BiI in F-43m; PBE+D3(BJ); atomic volume: 51 Å3/atom [experiment: BiI (C2/m): volume = 39.31 Å³/atom (diffraction)]
BiTiO₃ in R3m; PBEsol; calculated density: 8.198 g/cm^3; average distance from each atom to its closest neighbor: 2.040 angstrom; unit-cell edge length a: 5.569 angstrom; lattice parameter c: 6.897 angstrom; average Ti-site bond length (6 nearest neighbors): 1.981 angstrom
I-AuBr in I41/amd, +3% biaxial strain in the (001) plane; PBE+D3(BJ); directional harmonic mean hole mass ⟨1/mh*⟩⁻¹: 0.466 mₑ; E_strain: 2.942 meV/atom; average in-plane stress (tensile positive): 0.579 GPa
GeAsSbSe₄ in R3m; PBE+D3(BJ); E_form: -0.1 eV per atom
ordered In₀.₅Ga₀.₅N in Pmn2₁, +2% uniaxial strain along [010], other dimensions held; HSE06@PBE; calculated minimum direct band gap: 1.128 eV [experiment: In0.5Ga0.5N (alloy, wurtzite, P63mc): band gap = 1.75 eV (film, 295 K, optical absorption)]
TaTiV₂O₈ in Cm, -3% biaxial strain in the (001) plane; r2SCAN+D3(BJ); calculated VBM–CBM gap: 0.0 eV
ZrO₂ (zirconium dioxide) in P4₂/nmc, +3% uniaxial strain along [110], other dimensions held; GLLB-SC; electron band mass: 0.98 mₑ
SnCdS2 in P4mm, at 1 GPa; rev-vdW-DF2; relative volume change: -4.257 %
Ti₄Hf₄CN₇ in Amm2, at 20 GPa; PBEsol; maximum distance from Hf to its first-shell neighbors: 2.204 angstrom; relative volume change: -6.036 %
Ge₃N₄ (germanium nitride) in P31c, -0.5% biaxial strain in the (0001) plane; LDA; lowest zone-center optical phonon frequency (negative if imaginary): 112.7 cm^-1; mean clamped-ion dielectric constant: 5.026
In₂GaAl₂P₅ in Cm, -3% biaxial strain in the (001) plane; PBE; maximum distance from Al to its first-shell neighbors: 2.385 angstrom; lattice strain perpendicular to the (001) planes: 2.449 %
ZrGeSi₂O₈ in Pm; PBE; directional harmonic mean hole mass ⟨1/mh*⟩⁻¹: 1.721 mₑ